{"formula": "orthorhombic LaScO3", "sg": "Pnma", "xc": "DFT (PBEsol)", "a-axis lattice constant [Å]": 5.773, "unit-cell parameter b [Å]": 8.047, "c-axis lattice parameter [Å]": 5.642, "measured": "a = 5.791, b = 8.095, c = 5.68 Å (diffraction, on the paper's own axes)"}
{"formula": "WSSe", "sg": "P-3m1", "xc": "GFN1-xTB (tight binding)", "theoretical maximum gap around the Fermi energy [eV]": 1.454, "theoretical gap between the highest occupied and lowest unoccupied levels [eV]": 1.454, "measured": "WSSe (P3m1): optical gap = 1.9 eV (film, 1 layer, 0 K, photoluminescence)"}
{"formula": "B1 NaCl(110) slab", "case": "9.9 Å thick film", "xc": "DFT (PBEsol)", "electron affinity χ [eV]": 1.89, "measured": "NaCl (Fm-3m): electron affinity = 0.5 eV"}
{"formula": "Sn2CoMnO6", "sg": "R3", "xc": "rigid-ion Morse (force field)", "remark": "not the ground state", "compression modulus [GPa]": 171}
{"formula": "t-HfO2(100) slab", "case": "5.3 Å thick film", "xc": "DFT (PBE)", "ionization potential [eV]": 4.66}
{"formula": "AgSc2NaO4(010) slab", "sg": "C2/m", "case": "6.4 Å thick film", "xc": "DFT-LDA", "ionization potential [eV]": 5.12}
{"formula": "CsCl-type CdCa(110) slab", "case": "16.0 Å thick film", "xc": "RPBE", "remark": "doubtful", "D(E) averaged from about 0.2 eV below to about 0.2 eV above EF [states/eV per atom]": 0.655}
{"formula": "rhombohedral GeSe", "sg": "R3m", "case": "neutral Se vacancy, 32-atom cell", "xc": "HSE06 hybrid DFT", "theoretical maximum gap around the Fermi energy [eV]": 0.606, "theoretical gap between the highest occupied and lowest unoccupied levels [eV]": 0.606, "measured": "undoped GeSe (orthorhombic distorted rocksalt, Pnma): band gap = 1.1 eV"}
{"formula": "Fe3Co2", "sg": "Fmmm", "xc": "PET-OMat-S (machine-learned potential)", "formation energy [eV/atom]": -0.01}
{"formula": "Ga2InScO6", "sg": "R3", "xc": "SevenNet-0 (machine-learned potential)", "elastic constant C44 [GPa]": 54.49, "maximum phonon frequency at Γ (simulation cell) [cm-1]": 613.0, "alloy formation enthalpy from the R3 parent compounds ScIn3O6 and ScGa3O6 [meV per atom]": 11.87, "polycrystalline Poisson's ratio ν (Hill average)": 0.328, "polycrystalline longitudinal sound velocity [km s⁻¹]": 6.480, "polycrystalline shear wave velocity [km s⁻¹]": 3.277}
{"formula": "ordered AlP0.5As0.5", "sg": "P3m1", "case": "beryllium-for-aluminum substitution (site 4 of 6), sublattice concentration 1/24", "xc": "DFT-LDA", "a-axis lattice constant [Å]": 3.890, "c-axis lattice parameter [Å]": 19.14, "average distance from the impurity site to the 4 nearest atoms [Å]": 2.234, "volumetric strain based on volume per atom [%]": -1.181}
{"formula": "InBiSb2Te6", "sg": "Cm", "case": "2D sheet, number of layers: 2", "xc": "PBE+D3", "remark": "doubtful", "electron affinity χ [eV]": 4.15}
{"formula": "TaZrB2(10-10) slab", "sg": "R-3m", "case": "4.8 Å thick film", "xc": "DFT (PBE)", "D(E) averaged from about 0.2 eV below to about 0.2 eV above EF [states/eV per atom]": 0.681}
{"formula": "NiSi2", "sg": "P-3m1", "case": "(0001) surface, 21.2 Å film", "xc": "SevenNet-l3i5 (machine-learned potential)", "surface energy γ [J m⁻²]": 1.15}
{"formula": "ordered Ge0.5Si0.5O2", "sg": "Cmmm", "case": "silver-for-silicon substitution, 1-in-8 doping, with -1.5% equibiaxial strain parallel to (001), a {001} plane of the underlying tetragonal lattice", "xc": "r2SCAN meta-GGA", "M_tot per cell [μ_B]": 1, "largest local magnetic moment (spin contribution) [μ_B]": 0.330}
{"formula": "ordered Mg0.5Hg0.25Zn0.25Se", "sg": "Cm", "xc": "DFT (PBEsol)", "remark": "without LO-TO splitting", "highest optical phonon frequency at Γ [cm-1]": 293}
{"formula": "ordered Cs0.25K0.75Cl(11-20) slab", "sg": "R-3m", "case": "11.6 Å thick film", "xc": "WC", "electron affinity χ [eV]": 0.79}
{"formula": "ordered SnS0.5Se0.5(100) slab", "sg": "Pmn21", "case": "8.2 Å thick film", "xc": "HSE06 hybrid DFT", "electron affinity χ [eV]": 3.97}
{"formula": "Ga3NAs2(100) slab", "sg": "Imm2", "case": "3.7 Å thick film", "xc": "r2SCAN+D4", "ionization potential [eV]": 5.72}
{"formula": "TlPF6", "sg": "R-3m", "case": "lead-for-thallium substitution, sublattice concentration 1/4", "xc": "DFT (PBEsol)", "M_tot per cell [μ_B]": 1, "largest local magnetic moment (spin contribution) [μ_B]": 0.371}
{"formula": "InSc5N6", "sg": "Cmmm", "case": "oxygen-for-nitrogen substitution (site 1 of 4), sublattice concentration 1/12", "xc": "DFT (PBE)", "substitution energy [eV]": -2.84}
{"formula": "spinel Ge3N4", "case": "selenium-for-nitrogen substitution, sublattice concentration 1/16", "xc": "PBE+D3(BJ)", "remark": "doubtful: it includes the strain energy of another functional's geometry", "substitution energy [eV]": 3.55}
{"formula": "pyrite-type FeSe2(001) slab", "case": "5.7 Å thick film", "xc": "r2SCAN meta-GGA", "remark": "doubtful: it includes the strain energy of another functional's geometry", "surface energy γ [J m⁻²]": 0.93}
{"formula": "Ti2FeS4(001) slab", "sg": "C2/m", "case": "10.1 Å thick film", "xc": "SevenNet-0 (machine-learned potential)", "surface energy γ [J m⁻²]": 1.30}